| crystal | symmetry | system | method | remark | highest zone-center phonon frequency [cm⁻¹] | measured |
|---|---|---|---|---|---|---|
| SrHgPBr | Pmm2 | ε_[001] = -2%, uniaxial | DFT (PBE) | without LO-TO splitting | 328 | - |
| AgSbF2Br2 | Pmn2_1 | - | PET-MAD-S 1.6+D3(BJ) (machine-learned potential) | doubtful: it relaxed to a cell whose proportions differ from the given one's by over 8%; without LO-TO splitting | 513 | - |
| Zn2Sc2S5 | P-3m1 | - | PBE+D3(BJ) | without LO-TO splitting | 380 | - |
| Fe2CoPd | Cmmm | - | EAM (force field) | without LO-TO splitting | 270 | - |
| Cs4BiVCl12 | R-3m | - | MACE-MPA-0 (machine-learned potential) | without LO-TO splitting | 334 | - |
| Ta3GeSn2 | P3m1 | - | PET-OMat-S (machine-learned potential) | without LO-TO splitting | 231 | - |
| Al4PSb3 | Pmm2 | -1% biaxial strain in the (001) plane | DFT (PBEsol) | without LO-TO splitting | 398 | - |
| NiFe2 | I4/mmm | - | PET-OMat-S (machine-learned potential) | without LO-TO splitting | 281 | - |
| Cs2LiSbI6 | Fm-3m | at p = 6 GPa | PET-OMAD-S (machine-learned potential) | without LO-TO splitting | 353 | - |
| TaAlB4 | Pmmm | - | MACE-MPA-0 (machine-learned potential) | without LO-TO splitting | 815 | - |
| calcite-type VBO3 | R-3c | - | CHGNet 0.3.0 (machine-learned potential) | without LO-TO splitting | 963 | - |
| ordered Si0.5Ge0.5 | Amm2 | under biaxial strain of +2.4% in the (100) plane | DFT (PBE) | without LO-TO splitting | 426 | Si0.5Ge0.5 (diamond-type random alloy, Fd-3m): highest zone-centre phonon 490 cm⁻¹ (film, 300 K, Raman scattering) |
| Co2P | Fm-3m | - | DFT (PBE) | without LO-TO splitting | 401 | - |
| MgPbS2 | Pmmn | - | MACE-MPA-0 (machine-learned potential) | without LO-TO splitting | 260 | - |
| zinc-blende GaN | - | - | DFT (PBE) | without LO-TO splitting | 517 | highest zone-centre phonon 552 cm⁻¹ |
| ZrV2W3 | Cmmm | - | SevenNet-l3i5 (machine-learned potential) | without LO-TO splitting | 285 | - |